an estimate of Ce³⁺'s light (PBEsol ΔSCF and a learned potential's force constants) run on NaLu2HF6 (P3) finished: predicted Stokes shift ΔS of the Ce³⁺ activator = 0.50 eV, estimated bandwidth of each component of the Ce³⁺ emission doublet at 300 K = 356 meV